Simulation summary

rutile titanium dioxide, (001) surface plane, 7.4 Å slab / HSE06 / ionization energy: 6.7 eV; vs observed: ionisation energy = 7.57 eV (single crystal, (001) face, UPS work function plus XPS valence-band edge)
monoclinic TiVSi₄ [P2/c, No. 13], (001) surface plane, 4.1 Å slab / revPBE / work function: 3.6 eV
hexagonal Na3Bi [P63/mmc], neutral Na vacancy, 24-atom cell, Bi-rich / PBEsol (remark: doubtful) / defect formation energy: 0.5 eV
orthorhombic Ag₃In₄ [Amm2, No. 38], Cd_In (11-fold site), x_Cd = 6.25% / r2SCAN / density of states within about 0.4 eV of the Fermi level: 0.319 states/eV per atom
BiSbSeTe2 [C2/m], sheet, 1 layer / PBE+D3(BJ) / cleavage energy: 0.4 J/m2
rhombohedral Ca₂SeTe [R3m, No. 160], (112̄0) surface plane, 4.7 Å slab / r2SCAN / ionization energy: 5.6 eV
CrVSe2Te2 [P-6m2], neutral Te-on-Cr antisite, 24-atom cell / LDA / density of states within about 0.4 eV of the Fermi level: 0.687 states/eV per atom / spin polarisation near the Fermi level: -12.88 % / net spin moment of the cell: 3.744 μB / largest spin moment on one atom: 0.988 μB
monoclinic AlGa₅P₆ [Cm, No. 8], (010) surface plane, 11.7 Å slab / revPBE+D3(BJ) (remark: doubtful: it includes the strain energy of another functional's geometry) / surface energy: 1.1 J/m2